First-principles data

Sn5S9Se in Cm, no. 8 by DFT-LDA (remark: doubtful) -> hole eff. mass (directional harmonic avg.) 0.723 m0
LaTh3Zn2 in Fmm2, no. 42, (110) facet, 7.3 Å film by r²SCAN -> E_vac − E_F 3.10 eV
Co2Ag in I4/mmm, no. 139, (110) facet, 9.4 Å film by GGA-PBEsol -> average DOS within approximately ±0.2 eV of the Fermi level 0.881 states/eV per atom, spin polarization ratio near the Fermi energy -65.84 %, maximum local spin moment 1.782 μB
α-Ti in P6_3/mmc, no. 194, (0001) facet, 9.2 Å film by DFT-LDA -> average DOS within approximately ±0.2 eV of the Fermi level 1.640 states/eV per atom
GaBP2 in P3m1, (11-20) surface, 7.0 Å film by HSE06@PBE -> theoretical energy band gap 1.68 eV
hexagonal close-packed Li by GGA-PBE -> a 3.049 Å, c 4.996 Å, crystal density 0.573 g/cm3, mean nearest-neighbour distance 3.049 Å, mean interatomic distance between lithium and its 12 nearest neighbouring atoms 3.053 Å [expt.: a = 3.111, c = 5.093 Å (78 K, diffraction), density = 0.544 g/cm³ (hcp, 78 K, X-ray diffraction)]
AgInTe2 in R3m, no. 160, (11-20) facet, 9.2 Å film by PW91 -> conduction band minimum below the vacuum level 4.36 eV
inverse spinel Cd2SnO4 in Imma, no. 74, fluorine-for-oxygen substitution (next to 3 Cd and 1 Sn), 1 in 16 by SevenNet-0 (machine-learned potential) -> substitution energy E_sub -0.97 eV